First-principles data

crystal; symmetry; case; functional; remark; result; measured
Tl₄SiCS₆ (010) surface; P-1; -; r2SCAN+rVV10; perhaps lowered by a distortion; surface formation energy 0.3 J/m²; -
Ca₄CdO₅; I4/m; -; HSE06 with spin-orbit coupling where it matters, over all directions; -; electron effective mass 0.42 mₑ; -
Mg₂PtO₄; Cm; -; the study of doping limits (r2SCAN, against HSE06's band edges); -; "p-type dopability limit above the valence band edge 0.42 eV; n-type doping limit (E_CBM − EF) 1.51 eV; doping limit (lesser of n-type and p-type) 0.42 eV"; -
cubic BN; -; -; HSE; -; calculated minimum vertical gap between the valence and conduction bands 10.59 eV; BN (hexagonal (layered), P63/mmc): smallest direct gap 6.42 eV (film, 300 K, photocurrent excitation spectroscopy)
Ag₁₅Pd₂Ir₁₅S₃₂; Pm; -; r2SCANh; -; formation energy from the elements -0.4 eV atom⁻¹; -
CuPd(HCO₃)(NO₃)₃ (001) surface; P-1; -; r2SCAN+U+rVV10; -; surface formation energy 0.2 J/m²; -
CsNiO₂F; Cmcm; -; r2SCAN+U; -; V/N 17 A^3/atom; -
Ag₂Al₆AsP₃S₄; P2/m; -; HSE06 with spin-orbit coupling where it matters, at 300 K; -; valence-band DOS effective mass md* from HSE06 1.00 mₑ; -
Cs₃Pt₄Sn₂; Fmm2; -; r2SCAN+rVV10; -; V/N 39 A^3/atom; -
LiY₃Sc₄Si₃Te; P4/nmm; -; a learned potential, on slabs that it relaxed and DFT didn't; -; "weighted surface energy ⟨γ⟩ from the Wulff construction (slabs optimised with an ML potential, not with DFT) 0.69 J/m²; area fraction of the dominant facet family in the Wulff shape (MLIP-relaxed slabs, no DFT relaxation) 64 %; equilibrium morphology flatness from MLFF-optimised slabs without DFT re-optimisation 3.5; elongation of the equilibrium crystal shape from slabs relaxed with a machine-learned potential rather than DFT 1; equilibrium morphology sphericity (slabs optimised by ML potential, not by DFT) 0.71"; -
K₁₅MgIn₁₅SnO₃₂; Cm; -; r²SCAN; -; magnetic moment per atom 0.0 Bohr magnetons per atom; -
NiAg₂In₆; P-3m1; -; GGA-PBEsol; -; bulk modulus 67 GPa; -
CH₄; I-42m; -; r2SCAN+rVV10; -; V/N 9 A^3/atom; -
Hf₁₈Sn₅SbO₄₈; P2; -; r²SCAN; -; formation energy from the elements -3.3 eV atom⁻¹; -
Zn₁₅PtSn₈O₃₂; C2/m; ISPIN = 1; r2SCANh; -; calculated band gap Eg 1.1 eV; -
AgCuGaAlS₄; P222₁; -; r2SCAN+rVV10; -; "shear modulus μ 27 GPa; tensile modulus 72 GPa"; -
CrAs; P6₃/mmc; -; r2SCAN+rVV10; -; bulk modulus 107 GPa; -
HfNbS₄ (001) surface; P2/m; -; r2SCAN+rVV10; -; surface formation energy 0.2 J/m²; -
La₂Mo₂O₉; P1; -; HSE; -; formation energy from the elements -2.7 eV atom⁻¹; -
Pd7Sc2Nb12Mo8Se8S32; R3m; (0001) surface; the study of adsorption in BEEF-vdW (on RPBE's structures); -; "standard deviation of the oxygen adsorption energy over the BEEF-vdW ensemble 0.06 eV; standard deviation σ_BEEF of the binding energy of adsorbed OOH 0.30 eV; BEEF-vdW ensemble uncertainty in the adsorption energy difference between O and OOH 0.25 eV"; -
C14 Laves phase TbTc₂; -; -; r²SCAN; -; "density ρ 10.72 g cm⁻³; decomposition energy ΔEd (compound minus competing phases) -123 meV atom⁻¹; N(EF) 1.12 per eV per atom"; -
KZnN; I4/mmm; -; r2SCAN+rVV10; -; V/N 22 A^3/atom; -
BeSi₃As₂; I-4m2; -; HSE; -; calculated band gap Eg 1.1 eV; -
Sr2PtAuC8; P-6m2; -; r²SCAN; -; formation energy from the elements -0.3 eV atom⁻¹; -